Computed values

* CaPbSnSrTe₄ in #10, +3% uniaxial strain along [010], other dimensions held: PBEsol hole mass (harmonic mean over directions) 0.284 m_e, energy relative to the unstrained cell 6.043 meV/atom, uniaxial stress, positive in tension 1.916 GPa
* Ti3Pd13 in P-6m2, on the lattice of Ti3Ni13: SOGGA density of states within about 0.4 eV of the Fermi level 0.644 states/eV per atom
* AgCu₇ in #187, -1.5% biaxial strain in the (10-10) plane: MACE-MPA-0 (machine-learned potential) energy relative to the unstrained cell 3.352 meV/atom, mean in-plane stress, positive in tension -2.818 GPa
* Al₃As₃Ga₄Sb₄ in #160: HSE06 calculated band gap 0.23 eV
* Ag₂I₄Zn in #39: GFN1-xTB (tight binding) lowest optical phonon at the zone centre (negative if imaginary) 26.65 cm⁻¹
* Cr₂GeMo in #40, -3% biaxial strain in the (010) plane: PBEsol density of states within about 0.2 eV of the Fermi level 0.670 states/eV per atom, energy relative to the unstrained cell 35.95 meV/atom, mean in-plane stress, positive in tension -15.36 GPa
* Mg2Sn3ZnO6 in Pm: r2SCAN+rVV10 formation energy -1.83 eV per atom
* GeSe₃ in #11, -0.8% biaxial strain in the (001) plane: r2SCAN+rVV10 density of states within about 0.2 eV of the Fermi level 0.068 states/eV per atom
* Br₃Mn in #148, spins alternating (10-10) planes: r2SCAN+rVV10 magnetic moment 0.00 μB per atom
* C₈H₇Cl₄N₂O₂ in #11, at 1.5 GPa: HSE06+D3(BJ) calculated band gap 0.00 eV
* Ti2Co3Ni2Al3 in P4mm, +3% uniaxial strain along [100]: PBEsol volume 12.1 Å³ per atom
* Sc2SnGeSb2Te8 in Pm: HSE06 calculated band gap 0.66 eV
* PbTa6C3Ge4 in R3m: vdW-DF2 density of states within about 0.4 eV of the Fermi level 0.716 states/eV per atom
* KBiCl6 in R-3m: PBEsol volume 33.0 Å³ per atom
* Ru₇Ti₅ in #164: PBEsol volume 15.0 Å³ per atom
* C₂InNb₄Sn in #187: PET-OMAD-S (machine-learned potential) shear modulus (Hill average) 79.92 GPa, Young's modulus (Hill average) 204.1 GPa, elastic constant C11 247.8 GPa, elastic constant C12 87.45 GPa, elastic constant C13 117.2 GPa, elastic constant C33 234.3 GPa
* Cs2PuO2Cl4 in C2/m: TASK largest spin moment on one atom 2.661 μB
* AgGaSO in P1, P1 order with 55% unlike pairs: r²SCAN (remark: doubtful: a label or description may not fit the structure that was computed) calculated band gap 1.01 eV
* C₄H₁₆Cl₄FeN₂ in #14: r2SCAN+rVV10 volume 11.1 Å³ per atom; vs expt.: volume 11.92 Å³/atom (173 K, diffraction)
* Al₉Cu₂ in #14: PET-OMat-S (machine-learned potential) volume 16.0 Å³ per atom
* Fe2InTaO6 in R3: r²SCAN density 7.321 g/cm³, mean distance to the nearest neighbour 2.007 Å, lattice constant a 5.274 Å, lattice constant c 14.22 Å, mean distance from the Fe site to its first shell of neighbours 2.104 Å
* In₂MgSSeTe₂ in #1, P1 order with 50% unlike pairs: HSE06 volume 31.8 Å³ per atom
* TlUF6 in R-3: PBEsol density 6.528 g/cm³, mean distance to the nearest neighbour 2.182 Å, lattice constant a 7.799 Å, lattice constant c 8.061 Å, mean distance from the Tl site to its 12 nearest neighbours 3.093 Å
* Y2Sn3 in Cmcm: HISS density of states within about 0.2 eV of the Fermi level 0.410 states/eV per atom
* BrCl₃Fr₃Rb in #38, on the lattice of Fr3KBrCl3: DD-r2SCANH onset of strong absorption (10 per μm) 8.107 eV, reflectance at 589 nm 4.542 %, refractive index at 589 nm 1.542, extinction coefficient at 589 nm 0.000, refractive index at 193 nm 1.695, extinction coefficient at 193 nm 0.000
* B₂InN₃ in #176: r2SCAN+SOC electron effective mass 0.31 electron masses
* C₇H₇NO₂Te₄ in #14: r2SCAN+D3(BJ) mean distance from the Te site to its 2 nearest neighbours 2.096 Å
* Ag₂AuCdSc₄ in #166, +3% uniaxial strain along [0001]: SCAN density of states within about 0.2 eV of the Fermi level 0.673 states/eV per atom
* Ni3Co3Ga2 in Pmmm, +3.6% biaxial strain in the (001) plane, other dimensions held: HSE06 (remark: doubtful: it relaxed to a cell whose proportions differ from the given one's by over 8%) magnetic moment 0.88 μB per atom
* LiBi4Nb3O14 in C2/c, +1.5% shear strain between [001] and [010]: HSE06 mean distance to the nearest neighbour 1.975 Å, shortest distance from Nb to its first shell of neighbours 1.852 Å, longest distance from Nb to its first shell of neighbours 2.219 Å
* Nb₆NiV₅ in #71: PBEsol density of states within about 0.4 eV of the Fermi level 1.268 states/eV per atom
* C₃HfTa₂V in #160, +2% biaxial strain in the (0001) plane: PBEsol density of states within about 0.2 eV of the Fermi level 0.721 states/eV per atom, energy relative to the unstrained cell 10.55 meV/atom, mean in-plane stress, positive in tension 7.135 GPa